DFT results

At the r²SCAN level, AuTe2I (Pmma, #51) (-1.5% biaxial strain in the (010) plane) shows a volume per atom of 31.2 Å³/atom. As measured, unstrained AuTe2I (Pmma) has a volume of 30.24 Å³/atom (diffraction).

According to HSE06@PBE, rhombohedral CsRbClI (R3m) has a theoretical electronic band gap of 4.73 eV.

According to PET-OMat-S (machine-learned potential), trigonal NbZr<sub>2</sub>O<sub>6</sub> (P-3m1) ((11-20) in-plane biaxial strain of -0.5%) has an elastic strain energy of 0.697 meV atom⁻¹ and a mean biaxial stress (tension positive) of -2.017 GPa.

At the HSE level, tetragonal AlBiO<sub>4</sub> (P-42<sub>1</sub>m) shows a theoretical direct band gap of 1.998 eV.

At the GGA-PBEsol level, B2 CoFe (Pm-3m) shows a unit cell dimension a of 2.799 Å, a ρ of 8.692 g cm⁻³ and a mean NN distance of 2.424 Å. In the lab, CoFe (Pm-3m) shows a = 2.855 Å (CsCl type (B2)) and a density of 8.23 g/cm³ (wairauite, calculated from X-ray cell).

At the r²SCAN level, AgGaSeTe (Cm) shows a unit cell dimension a of 11.81 Å, a b lattice parameter of 3.946 Å, a lattice constant c of 4.208 Å, a ρ of 6.809 g cm⁻³, a mean NN distance of 2.624 Å and a ∠(a, c) of the conventional cell of 107.2 degrees.

According to PET-MAD-S 1.6+D3(BJ) (machine-learned potential), InGaS2 (R3m) has a volume per atom of 23.7 Å³/atom.

At the MACE-MPA-0 (machine-learned potential) level, monoclinic Mg<sub>2</sub>CdZnO<sub>4</sub> (Pm) ((001) in-plane biaxial strain of +0.8%) shows an elastic strain energy of 0.750 meV atom⁻¹ and a mean biaxial stress (tension positive) of 1.125 GPa.